orthorhombic intermetallic Cu<sub>2</sub>IrAg (Pmmm) was studied in rev-vdW-DF2, where its DOS within ~0.2 eV of E<sub>F</sub> equals 0.894 states/eV per atom and its Fermi velocity averaged over the Fermi surface equals 3.551 10⁵ m/s.
Within SevenNet-0 (machine-learned potential), VRuCoSi3 (R3m) (remark: without LO-TO splitting) is found to have a highest-frequency Γ mode without LO–TO splitting of 314 cm⁻¹.
monoclinic CaHfSb<sub>2</sub> (calcium hafnium antimonide) (Cm) was studied in LDA, where its DOS within ~0.4 eV of E<sub>F</sub> equals 0.323 states/eV per atom.
rhombohedral CuSc<sub>2</sub>O (copper scandium oxide) (R3m) (+3% biaxial strain in the (0001) plane, other dimensions held) was studied in LDA, where its DOS within ~0.2 eV of E<sub>F</sub> equals 0.787 states/eV per atom, its Fermi velocity averaged over the Fermi surface equals 2.307 10⁵ m/s, its total energy per atom referenced to zero strain equals 20.86 meV/atom and its average in-plane stress (σ<sub>xx</sub> + σ<sub>yy</sub>)/2 (tensile > 0) equals 7.623 GPa.
Within SOGGA, trigonal PbV<sub>2</sub>O<sub>6</sub> (lead vanadium oxide) (P-31m) is found to have an E<sub>f</sub> of -2.08 eV per atom. Measurements on PbV2O6 (Pnma) find a formation enthalpy of -1842 kJ/mol (room-temperature solution calorimetry).
γ-MoC (P-6m2) (-2% biaxial strain in the (0001) plane) was studied in PBEsol+DMFT, where its max. long-lived d moment (PM state) equals 0.000 Bohr magnetons, its largest unscreened (instantaneous) d-shell local moment equals 1.700 Bohr magnetons and its effective mass enhancement equals 1.056.
Within GW (G0W0@r2SCAN), tetragonal ClFHgTl<sub>2</sub> (I-4m2) is found to have a computed energy band gap of 3.24 eV.
Within PBEsol, IrCuAl3 (I4mm) is found to have a V/N of 13.9 A^3/atom.
Within r²SCAN, LaTiAs2 (R-3m) is found to have an E<sub>f</sub> of -1.33 eV per atom.
trigonal AlBGa<sub>2</sub>N<sub>4</sub> (P3m1) was studied in r²SCAN, where its lowest zone-centre optic mode frequency (negative when imaginary) equals 115.7 cm⁻¹.
skippenite (Bi2Se2Te) (R-3m) was studied in r2SCAN+rVV10, where its V/N equals 30.8 A^3/atom. When it is measured, the volume is 29.43 Å³/atom (diffraction).
tetragonal CsLiZnSe<sub>2</sub> (cesium lithium zinc selenide) (I-4m2) was studied in r²SCAN, where its m<sub>e</sub>* equals 0.23 m_0.
trigonal Ba<sub>3</sub>Au<sub>2</sub>Zn<sub>2</sub>As<sub>4</sub> (barium gold zinc arsenide) (P-3m1) (-1.5% uniaxial strain along [1-100]) was studied in r²SCAN, where its total energy per atom referenced to zero strain equals 1.524 meV/atom and its uniaxial tensile stress (negative in compression) equals -1.355 GPa.
orthorhombic intermetallic La<sub>3</sub>Zn<sub>2</sub>Ga (Cmmm) was studied in PBEsol, where its DOS within ~0.2 eV of E<sub>F</sub> equals 1.068 states/eV per atom, its VRH shear modulus G equals 24.89 GPa, its modulus of elasticity (Hill average) equals 64.67 GPa, its directionally averaged bare plasma frequency equals 4.097 eV, its (ρλ)_avg over directions equals 12.36 10⁻¹⁶ Ω m² and its ν (Hill average) equals 0.299.
Within PBEsol, Li7Zn (Fm-3m) (remark: without LO-TO splitting) is found to have a highest-frequency Γ mode without LO–TO splitting of 399 cm⁻¹.
orthorhombic intermetallic MgIr<sub>3</sub> (Imm2) was studied in PBEsol+SOC, where its DOS within ~0.2 eV of E<sub>F</sub> equals 0.534 states/eV per atom and its Fermi velocity averaged over the Fermi surface equals 4.702 10⁵ m/s.
Within r2SCAN+rVV10, rhombohedral SnSe (tin selenide) (R-3m) (remark: without LO-TO splitting) is found to have a highest-frequency Γ mode without LO–TO splitting of 209 cm⁻¹.
tetragonal MgSe (magnesium selenide) (P4<sub>2</sub>/mnm) (+0.8% biaxial strain in the (100) plane) was studied in r2SCAN+D3(BJ), where its lowest zone-centre optic mode frequency (negative when imaginary) equals 27.58 cm⁻¹, its relative permittivity ε<sub>r</sub> (electronic contribution, averaged over directions) equals 4.128 and its polarization-averaged long-wavelength refractive index equals 2.032. When unstrained MgSe (rock salt, Fm-3m) is measured, the refractive index is 2.44 (at 589 nm). When unstrained MgSe (rock-salt, Fm-3m) is measured, the electronic permittivity is 5.95.
Within r²SCAN, orthorhombic Ti<sub>2</sub>SnO<sub>6</sub> (titanium tin oxide) (Ima2) is found to have a m<sub>e</sub>* of 1.37 m_0.
Within PBEsol, orthorhombic Al<sub>2</sub>CuMgPt<sub>2</sub>Zr<sub>3</sub> (Amm2) is found to have an E<sub>f</sub> of -0.73 eV per atom.
TiCo2Ni (P4/mmm) was studied in WC (remark: doubtful: it includes the strain energy of another functional's geometry), where its E<sub>f</sub> equals -0.36 eV per atom.
tetragonal intermetallic BaMgIn<sub>3</sub> (I4mm) was studied in PBEsol, where its lowest zone-centre optic mode frequency (negative when imaginary) equals 50.72 cm⁻¹, its phonon-limited basal-plane resistivity at 300 K equals 24.28 μΩ-cm, its ρ<sub>c</sub> (phonon-limited, 300 K) equals 62.00 μΩ-cm, its EPC constant λ equals 0.447 and its electron mean free path (EMFP) at 300 K equals 7.538 nm.
tetragonal AgAsIn<sub>2</sub>Se<sub>2</sub> (I-4m2) was studied in optB88-vdW (remark: without LO-TO splitting), where its highest-frequency Γ mode without LO–TO splitting equals 209 cm⁻¹.
Within r²SCAN, orthorhombic Zr<sub>3</sub>B<sub>4</sub> (zirconium boride) (Immm) (on the lattice of Nb3B4) is found to have an average nearest-neighbor distance of 2.056 Å and a mean distance between the Zr site and its first-shell neighbors of 2.444 Å.
Within PBEsol, stannite Ag<sub>2</sub>CdSe<sub>4</sub>Sn (remark: without LO-TO splitting) is found to have a highest-frequency Γ mode without LO–TO splitting of 221 cm⁻¹.
triclinic Ba$_2$LaO$_6$Ru (P$\bar{1}$, No. 2) (under an applied pressure of 4 GPa) was studied in HSE06 (remark: not the ground state), where its computed energy band gap equals 2.18 eV.
Within PBEsol, tetragonal intermetallic MoNi (P4/nmm) (on the lattice of TaNi) is found to have a DOS within ~0.2 eV of E<sub>F</sub> of 1.443 states/eV per atom and a Fermi velocity averaged over the Fermi surface of 2.031 10⁵ m/s.
Within r2SCAN+SOC, Ti3MoSi2 (Fmm2) is found to have a DOS within ~0.2 eV of E<sub>F</sub> of 0.729 states/eV per atom.
Within r²SCAN, rhombohedral Ga<sub>3</sub>C (gallium carbide) (R-3m) is found to have a computed energy band gap of 0.00 eV.
BeZnS2 (I-42d) was studied in PET-OMAD-S (machine-learned potential), where its V/N equals 16.5 A^3/atom.
monoclinic intermetallic Mg<sub>2</sub>AgZnHg<sub>2</sub> (C2/m) was studied in HSE06, where its DOS within ~0.4 eV of E<sub>F</sub> equals 0.246 states/eV per atom, its VRH shear modulus G equals 25.90 GPa, its modulus of elasticity (Hill average) equals 68.40 GPa, its highest Γ-point phonon frequency of the simulation cell equals 222.6 cm⁻¹, its ν (Hill average) equals 0.321 and its aggregate compressional wave velocity V<sub>P</sub> equals 3.391 km/s.
tetragonal intermetallic Fe<sub>5</sub>Ni (P4/mmm) (+1.5% uniaxial strain along [001]) was studied in HSE06 (remark: not the ground state), where its V/N equals 12.4 A^3/atom.